Calculated properties

Calculations on CdZnTe2 in P-4m2, No. 115 (-1.5% [100] uniaxial strain) with bond-order (force field) (remark: without LO-TO splitting) yield a top optical phonon of 238 cm-1.

Experimentally, Bi2O3 (P-421c) has a volume of 16.91 Å³/atom (diffraction). With rev-vdW-DF2, we obtain for Bi2O3 in Fd-3m, No. 227 a volume of 17.8 Å³/atom.

With PBEsol, we obtain for GaIn3O6 in Pm a volume of 12.5 Å³/atom.

With PBEsol, we obtain for Cu3In2AlO6 in P-3m1, No. 164 (biaxially strained by +1% in the (10-10) plane, cell otherwise fixed) a mean electron mass of 0.53 m_e.

Calculations on Ga2BP3 in Imm2 (+1.5% biaxial strain in the (001) plane) with PBEsol yield a hole mass (harmonic mean over directions) of 0.237 m_e, an energy relative to the unstrained cell of 4.333 meV/atom and a mean in-plane stress, positive in tension of 2.690 GPa.

Calculations on YNbO4 in I-4m2, No. 119 with PBEsol yield a lowest optical phonon at the zone centre (negative if imaginary) of -157.8 cm⁻¹.

Calculations on HfTiV2Si4 in Pm, No. 6 with PBEsol yield an energy of formation of -0.61 eV/atom.

As measured, unstrained Nb2O5 (amorphous) has a band gap of 3.4 eV. Calculations on Nb2O5 in Cmmm, No. 65 (-1.2% [100] uniaxial strain) with HSE06@PBE yield a calculated band gap of 3.45 eV.

Calculations on Hf2Zr2TiN5 in R-3m, No. 166 with PBEsol (remark: doubtful: the k-mesh, or the interpolation on it, may be too coarse) yield a density of states within about 0.2 eV of the Fermi level of 0.354 states/eV per atom.

Calculations on InGaBN3 in I4mm, No. 107 with r2SCAN yield a density of states within about 0.2 eV of the Fermi level of 0.114 states/eV per atom.

With HSE06, we obtain for ScInN2 in P4/mmm (+1.2% uniaxial strain along [110]) a calculated smallest direct gap of 1.778 eV.

Calculations on Li2AuP in Cmcm with r2SCAN yield a calculated band gap of 0.00 eV.

With PBEsol, we obtain for Cd2SSe in P63mc, No. 186 a lowest optical phonon at the zone centre (negative if imaginary) of 27.66 cm⁻¹.

Calculations on Al2SeS in P-6m2, No. 187 ((0001) plane strained biaxially by -3.6%) with LDA yield an energy relative to the unstrained cell of 25.49 meV/atom and a mean in-plane stress, positive in tension of -5.362 GPa.

With PBEsol, we obtain for chalcopyrite AgGaS2 in I-42d, No. 122 an energy relative to the Pmn21 structure of -95.68 meV/atom.

Experimentally, CaIrO3 (Cmcm) at ambient pressure has a saturation moment per atom of 0.008 μB (polycrystal, 5 K, SQUID magnetometry). With PBE, we obtain for CaIrO3 in Cmcm (at 8 GPa) (remark: doubtful) a net moment of 0.11 μB/atom.

In experiments on PdSi (Pnma), the volume is 14.51 Å³/atom (diffraction). Calculations on PdSi in P213 with PBE yield a volume of 14.5 Å³/atom.

Calculations on Co4Hf4Si7 in I4/mmm, No. 139 ((001) plane strained biaxially by +1%) with SevenNet-0 (machine-learned potential) yield a volume of 14.1 Å³/atom.

With PET-MAD-S 1.6 (machine-learned potential), we obtain for Hf3ZrO8 in Pmm2, No. 25 ((100) plane strained biaxially by +0.8%) a volume of 11.3 Å³/atom.

Calculations on Ca3PbF8 in Cmmm (+3% biaxial strain in the (001) plane, other dimensions held) with PBE yield an energy relative to the unstrained cell of 11.75 meV/atom and a mean in-plane stress, positive in tension of 4.327 GPa.

With WC, we obtain for In3GaN4 in P3m1 an energy of formation of -0.10 eV/atom.

Calculations on Sr3Ir2O7 in Ccce, No. 68 (+2% [100] uniaxial strain) with SevenNet-l3i5 (machine-learned potential) yield an energy relative to the unstrained cell of 1.720 meV/atom and a uniaxial stress, positive in tension of 2.033 GPa.

Calculations on Ni2NH in P-4m2, No. 115 (under 16 GPa pressure) with PET-MAD-S 1.6 (machine-learned potential) yield a volume of 7.7 Å³/atom.

In the lab, MgSiO3 (enstatite, Pbca) shows a band gap of 8.8 eV (300 K, normal-incidence specular reflectance). With HSE06@PBE, we obtain for MgSiO3 in R32 a calculated band gap of 7.10 eV.